O<sub>7</sub>P<sub>2</sub>V [P1], Cl<sub>O</sub> (site 2 of 4), 1 in 28; PBEsol (remark: doubtful: it relaxed to a cell whose proportions differ from the given one's by over 8%); net spin moment of the cell: 5 μB; largest spin moment on one atom: 1.216 μB
palladium boride Pd<sub>3</sub>B [Pnma]; HSEsol; density of states within about 0.4 eV of the Fermi level: 0.279 states/eV per atom
Si2Te3S [P1]; r²SCAN+D3(BJ); calculated band gap: 1.0 eV
GeSnSr<sub>2</sub>Zn<sub>2</sub> [P-6m2], Al<sub>Ge</sub>, 1 in 4; r2SCAN; density of states within about 0.4 eV of the Fermi level: 0.263 states/eV per atom
Cd<sub>3</sub>S<sub>2</sub>Se<sub>3</sub>Zn<sub>2</sub> [Cm]; PET-OMat-S (machine-learned potential); elastic Debye temperature: 229.0 K
Y4IrSi7 [Cmcm], far pair; OFR2 (remark: doubtful); density of states within about 0.4 eV of the Fermi level: 0.350 states/eV per atom
nickel gallium carbide Ni<sub>3</sub>GaC [R-3m]; r2SCAN; density of states within about 0.4 eV of the Fermi level: 0.476 states/eV per atom
(110) Ag<sub>2</sub>GeTe<sub>3</sub> surface [Cmc2<sub>1</sub>], 19.8 Å film; HSE06; mean distance to the nearest neighbour: 2.627 Å; distance between the film's outermost nuclei: 18.51 Å; shortest distance between two atoms: 2.484 Å
HfSeTe, 2D form; r²SCAN+D3(BJ); ionization energy: 5.0 eV
(001) orthorhombic perovskite O<sub>3</sub>RhSm surface, 5.3 Å film; HSE06; magnetic moment: 1.0 μB per atom
calcium aluminum silicide CaAl<sub>2</sub>Si<sub>2</sub> [P6<sub>3</sub>/mmc], As<sub>Si</sub>, 1 in 12; r2SCAN; lattice constant a: 4.148 Å; lattice constant c: 14.21 Å; mean distance from the doped site to its 4 nearest neighbours: 2.578 Å; change in volume per atom: 0.053 %
(10-10) rhombohedral Ni<sub>3</sub>Se<sub>2</sub> surface [R32], 10.3 Å film; HSEsol; work function: 5.3 eV
Hg<sub>3</sub>LaMg<sub>3</sub>Pd<sub>6</sub>Sr<sub>2</sub> [F222]; mBEEF (remark: doubtful: it includes the strain energy of another functional's geometry); energy of mixing from SrMgPd2Hg and LaMgPd2Hg in the I-4m2 structure: 5.746 meV/atom
SbSnTe<sub>3</sub> [P2<sub>1</sub>/m], Si<sub>Sb</sub>, 1 in 8; HSE06 (remark: doubtful: it includes the strain energy of another functional's geometry); substitution energy: 0.7 eV
Cd<sub>4</sub>Hg<sub>2</sub>Se<sub>5</sub>Te [Cm]; HSE06; calculated band gap: 0.7 eV
CaAg<sub>4</sub>Zn<sub>2</sub> intermetallic [I4/mmm]; PBEsol; volume: 18 Å³ per atom
TiHf2PtSe8 [P2/m]; r²SCAN+D3(BJ); mean distance from Pt to its 6 nearest neighbours: 2.543 Å; mean distance from Hf to its 6 nearest neighbours: 2.649 Å
SrAgCu2 [R3m]; PBEsol; lowest optical phonon at the zone centre (negative if imaginary): 74.89 cm⁻¹
GeI<sub>2</sub>La<sub>2</sub> [R-3m]; rVV10 (remark: doubtful); hole mass (harmonic mean over directions): 0.443 m_e
NbW<sub>8</sub> intermetallic [I4/mmm], (100) surface, 19.0 Å film; HSE12; density of states within about 0.2 eV of the Fermi level: 0.422 states/eV per atom
Hf3FePt12 [P4/mmm]; r2SCAN; density of states within about 0.4 eV of the Fermi level: 0.388 states/eV per atom; spin polarisation near the Fermi level: -24.37 %; largest spin moment on one atom: 3.707 μB
Co<sub>5</sub>Ni<sub>2</sub>Ga intermetallic [Amm2], Si<sub>Ga</sub>, 1 in 4; PBEsol; substitution energy: -0.9 eV
In2Al5As6Sb [Cm], neutral As-on-In antisite (next to 1 As and 3 Sb), 42-atom cell; HSE06; calculated widest gap near the Fermi level: 0.948 eV; calculated gap between filled and empty levels: 0.948 eV
Ru2GeSn [P4/mmm], (110) surface, 4.4 Å film; r2SCAN; density of states within about 0.2 eV of the Fermi level: 0.969 states/eV per atom
fluorite-type In<sub>2</sub>Pt, Co<sub>Pt</sub>, 1 in 8; HSEsol; density of states within about 0.4 eV of the Fermi level: 0.362 states/eV per atom
VCu<sub>2</sub> intermetallic [Immm]; BEEF-vdW; density of states within about 0.4 eV of the Fermi level: 0.962 states/eV per atom
Fe<sub>10</sub>CoPd intermetallic [C2/m]; PBEsol; magnetic moment: 2.3 μB per atom
SrMg5P4 [P-3m1], (11-20) surface, 8.4 Å film; HLE16; calculated band gap: 2.1 eV
strontium magnesium germanide SrMgGe [Pnma]; HISS; calculated band gap: 0.5 eV
Fe2CoPt [I-4m2], neutral Co-on-Pt antisite, 36-atom cell, from the pure elements; r²SCAN+rVV10 (remark: doubtful: it includes the strain energy of another functional's geometry); formation energy: 0.7 eV
Al<sub>5</sub>As<sub>4</sub>In<sub>2</sub>P<sub>3</sub> [R3m], Si<sub>P</sub> (next to 4 Al), 1 in 9; PET-OMat-S+D3(BJ) (machine-learned potential); substitution energy: 2.1 eV
potassium sodium zinc oxide KNaZnO<sub>2</sub> [C2/c]; MACE-MPA-0 (machine-learned potential); volume: 16 Å³ per atom; vs measured: KNaZnO2 (P21/c): volume = 15.13 Å³/atom (diffraction)